{"formula": "cubic Ca6BiO8 (calcium bismuth oxide)", "sg": "Fm-3m", "xc": "r²SCAN", "volume [Å³/atom]": 15}
{"formula": "rhombohedral Na6InSn2 intermetallic", "sg": "R-3m", "xc": "r²SCAN", "volume [Å³/atom]": 30}
{"formula": "Bi4Te2S", "sg": "R-3m", "xc": "LDA", "volume [Å³/atom]": 31}
{"formula": "Sc4CoAl", "sg": "F-43m", "xc": "revTPSS", "volume [Å³/atom]": 20}
{"formula": "cubic La3BiO (lanthanum bismuth oxide)", "sg": "Pm-3m", "xc": "r²SCAN+rVV10", "volume [Å³/atom]": 26}
{"formula": "monoclinic Ag2SiS3", "sg": "P21/c", "xc": "GGA-PBEsol", "volume [Å³/atom]": 21}
{"formula": "triclinic MgSiO3", "sg": "P-1", "measured": "MgSiO3 (Pbca): volume 10.42 Å³/atom (diffraction)", "xc": "r²SCAN", "volume [Å³/atom]": 11}
{"formula": "inverse Heusler RhFe2Ge", "xc": "r²SCAN", "volume [Å³/atom]": 13}
{"formula": "monoclinic Ca3Al2As4 (calcium aluminum arsenide)", "sg": "C2/c", "xc": "HSE", "volume [Å³/atom]": 24}
{"formula": "Ni2Co(PO4)2", "sg": "P21/c", "xc": "r²SCAN+U", "volume [Å³/atom]": 11}
{"formula": "Y2TeSe2", "sg": "Immm", "xc": "r²SCAN", "volume [Å³/atom]": 32}
{"formula": "monoclinic Ca2BN", "sg": "C2/m", "xc": "r²SCAN", "volume [Å³/atom]": 20}
{"formula": "orthorhombic NaInTe2 (sodium indium telluride)", "sg": "Ibam", "measured": "NaInTe2 (I4/mcm): volume 31.53 Å³/atom (diffraction)", "xc": "r²SCAN+rVV10", "volume [Å³/atom]": 31}
{"formula": "orthorhombic Zr2CuGe4 (zirconium copper germanide)", "sg": "Cmcm", "xc": "r²SCAN", "volume [Å³/atom]": 17}
{"formula": "rhombohedral Mg2SeS", "sg": "R-3m", "xc": "r²SCAN", "volume [Å³/atom]": 19}
{"formula": "monoclinic La2MgFeO6 (lanthanum magnesium iron oxide)", "sg": "C2/m", "xc": "r²SCAN", "volume [Å³/atom]": 12}
{"formula": "rhombohedral LiAl2NbO6 (lithium aluminum niobium oxide)", "sg": "R3", "xc": "r²SCAN", "volume [Å³/atom]": 9}
{"formula": "Ag2S", "sg": "Cmcm", "measured": "Ag2S (P21/c): volume 18.90 Å³/atom (diffraction)", "xc": "r²SCAN+rVV10", "volume [Å³/atom]": 19}
{"formula": "tetragonal ZrWO4 (zirconium tungsten oxide)", "sg": "I41/amd", "xc": "r²SCAN", "volume [Å³/atom]": 11}
{"formula": "monoclinic Ti4CN", "sg": "P21/c", "xc": "r²SCAN+rVV10", "volume [Å³/atom]": 13}
{"formula": "tetragonal Ti6Ga2C (titanium gallium carbide)", "sg": "P4/mmm", "xc": "r²SCAN", "volume [Å³/atom]": 15}
{"formula": "Sc2TiN3", "sg": "C2/m", "xc": "r²SCAN", "volume [Å³/atom]": 11}
{"formula": "monoclinic AgOF", "sg": "P21/c", "xc": "r²SCAN", "volume [Å³/atom]": 13}
{"formula": "orthorhombic NaLiTe (sodium lithium telluride)", "sg": "Pnma", "measured": "volume 25.07 Å³/atom (diffraction)", "xc": "PBE0", "volume [Å³/atom]": 24}
{"formula": "monoclinic Pd2GaTe (palladium gallium telluride)", "sg": "P21/c", "xc": "r²SCAN+rVV10", "volume [Å³/atom]": 19}
{"formula": "Y2Rh2Sn", "sg": "C2/c", "xc": "r²SCAN", "volume [Å³/atom]": 21}
{"formula": "tetragonal Zr12AgAl3 intermetallic", "sg": "P4/mmm", "xc": "r²SCAN", "volume [Å³/atom]": 21}
{"formula": "trigonal Sr4Ta2O9 (strontium tantalum oxide)", "sg": "P-3c1", "xc": "r²SCAN", "volume [Å³/atom]": 15}
{"formula": "orthorhombic CuPS", "sg": "Pnma", "xc": "r²SCAN+rVV10", "volume [Å³/atom]": 17}
{"formula": "orthorhombic Dy2ZrS5 (dysprosium zirconium sulfide)", "sg": "Pnma", "xc": "r²SCAN+rVV10", "volume [Å³/atom]": 20}
{"formula": "orthorhombic PdSe2", "sg": "Pbca", "measured": "volume 21.20 Å³/atom (diffraction)", "xc": "r²SCAN+rVV10", "volume [Å³/atom]": 22}
{"formula": "tetragonal Cu13Al3 intermetallic", "sg": "P4/mmm", "xc": "r²SCAN", "volume [Å³/atom]": 12}